GeHf6C6Sn (R3m, rhombohedral) was studied in r2SCAN meta-GGA, where its average DOS within approximately ±0.4 eV of the Fermi level equals 0.194 states/eV per atom.
Within r2SCAN+D3(BJ), POCl3 (Pmn21, orthorhombic) (at 3 GPa) is found to have a median photon energy hν for optical transitions of 10.69 eV.
Within HSE06 hybrid DFT, wolframite-type magnesium wolframate (P2/c, monoclinic) (-0.5% uniaxial strain along [010]) is found to have a mean atomic volume of 10.9 Å³/atom. As measured, unstrained MgWO4 (P2/c) has a volume of 11.00 Å³/atom (diffraction).
Ca2RhO4 (I4/mmm, tetragonal) was studied in LAK, where its ΔHf equals -2.24 eV per atom.
Within PET-OMat-S (machine-learned potential), YCuSTe (R-3m, rhombohedral) (remark: without LO-TO splitting) is found to have a highest optical phonon frequency at Γ of 288 1/cm.
Al3AuO6 (P-1, triclinic) (at 2 GPa) was studied in r2SCAN meta-GGA, where its hole effective mass mh* harmonically averaged over directions equals 2.096 m0 and its median photon energy hν for optical transitions equals 7.322 eV.
Within PET-MAD-S 1.6 (machine-learned potential), Ti7Sb (I4/mmm, tetragonal) is found to have a minimum optical phonon frequency ω_min at the Γ point (imaginary modes negative) of 116.7 1/cm.
Within DFT (PBEsol), MgScTi4Co6 (I4/mmm, tetragonal) (at 10 GPa) is found to have a relative change in volume ΔV/V0 of -5.816 %.
TaSi6CGe6 (Cm) was studied in SCAN (remark: doubtful: it includes the strain energy of another functional's geometry), where its ΔHf equals 0.35 eV per atom.
Within DFT (PBEsol), Ag2ZnSiO4 (Pc, monoclinic) (+0.8% biaxial strain in the (001) plane) (remark: doubtful) is found to have a hole effective mass mh* harmonically averaged over directions of 3.369 m0.
C7H7ClO4 (P-1, triclinic) was studied in rVV10 (remark: doubtful), where its average electron effective mass equals 6.73 m0.
Ga4S3Se2Te (Cm, monoclinic) was studied in rev-vdW-DF2, where its mean atomic volume equals 22.1 Å³/atom.
Within PBEsol+SOC, bismuth monotelluride (BiTe) (Fm-3m, cubic) (-0.75% biaxial strain in the (001) plane) is found to have an average DOS within approximately ±0.2 eV of the Fermi level of 0.561 states/eV per atom and a mean Fermi speed of 10.65 10⁵ m/s.
ZrVS3Se (Pm, monoclinic) (+0.75% uniaxial strain along [010]) was studied in rVV10, where its lattice parameter a equals 5.861 Å, its cell length b equals 3.554 Å, its unit-cell edge length c equals 6.133 Å, its mass density equals 4.125 g/cm3, its mean nearest-neighbour (NN) spacing equals 2.471 Å and its shortest V nearest-neighbour distance equals 2.426 Å.
Within r2SCAN meta-GGA, Na4TeO5 (I4, tetragonal) (-0.5% biaxial strain in the (110) plane) is found to have an E_strained − E_unstrained of 0.233 meV atom⁻¹ and an average in-plane stress (tensile positive) of -0.599 GPa.
VMn2GaO6 (R3, rhombohedral) was studied in DFT (PBEsol), where its average DOS within approximately ±0.2 eV of the Fermi level equals 0.398 states/eV per atom, its spin polarization P close to the Fermi level equals 98.86 % and its largest local spin magnetic moment μ_spin equals 3.532 μ_B.
Within r2SCAN+rVV10, TiZr2S5Se (Cm) is found to have a hole effective mass mh* harmonically averaged over directions of 0.310 m0.
CsVN2 (Fd-3m) (+0.5% uniaxial strain along [110]) was studied in DFT (PBEsol), where its E_strained − E_unstrained equals 0.152 meV atom⁻¹ and its uniaxial tensile stress (negative in compression) equals 0.623 GPa.
Hf3ZrRu4 (C2/m) was studied in BEEF-vdW (remark: doubtful: it includes the strain energy of another functional's geometry), where its configurational energy (Pmmm ordering taken as zero) equals 0.048 meV atom⁻¹.
Au7Pt (I4/mmm) was studied in PET-OMat-S (machine-learned potential), where its minimum optical phonon frequency ω_min at the Γ point (imaginary modes negative) equals 56.79 1/cm.
Cu2ZrS3 (P21/m, monoclinic) was studied in DFT-LDA (remark: doubtful: it relaxed to a cell whose proportions differ from the given one's by over 8%), where its average electron effective mass equals 0.80 m0.
Within DFT-LDA, cubic perovskite lead metastannate is found to have a mean atomic volume of 13.4 Å³/atom. As measured, PbSnO3 (Fd-3m) has a volume of 15.39 Å³/atom (diffraction).
Within DFT-LDA, Fe3GaTl2 (P4/mmm, tetragonal) (remark: doubtful) is found to have a magnetic moment of 0.99 Bohr magnetons per atom.
Mo7Pt (P4/mmm, tetragonal) was studied in DFT (PBEsol), where its average DOS within approximately ±0.2 eV of the Fermi level equals 1.044 states/eV per atom.
Within DFT (PBEsol), rutile vanadium(IV) oxide (P42/mnm, tetragonal) (spins 90° spiral) is found to have a magnetic moment of 0.00 Bohr magnetons per atom.
Within HSE06 hybrid DFT, magnesium telluride (MgTe) (Fm-3m, cubic) is found to have a theoretical band gap of 1.04 eV. Experimentally, MgTe (phase not stated) has a band gap of 3.6 eV.
SnAs4Se7 (P-3m1, trigonal) (+1.2% uniaxial strain along [11-20]) was studied in rev-vdW-DF2, where its E_strained − E_unstrained equals 0.785 meV atom⁻¹ and its uniaxial tensile stress (negative in compression) equals 0.910 GPa.
Hf4N2O5 (I4cm, tetragonal) was studied in DFT (PBEsol), where its minimum optical phonon frequency ω_min at the Γ point (imaginary modes negative) equals 97.52 1/cm, its average high-frequency dielectric constant equals 6.051, its long-wavelength index of refraction (isotropic average) equals 2.460 and its ne − no equals -0.007.
Within r2SCAN meta-GGA, Zn4SeTe2S (Cm) (+1.6% uniaxial strain along [001]) is found to have an average electron effective mass of 0.15 m0.
Within RPA@r2SCAN, Hg2C (Fm-3m, cubic) is found to have a ΔHf of 1.52 eV per atom.
MoCoSi (Pnma) was studied in DFT-LDA, where its theoretical band gap equals 0.00 eV.
Pb4ZnSeTe4 (R3m, rhombohedral) was studied in HSE06 hybrid DFT, where its theoretical minimum direct band gap equals 1.620 eV.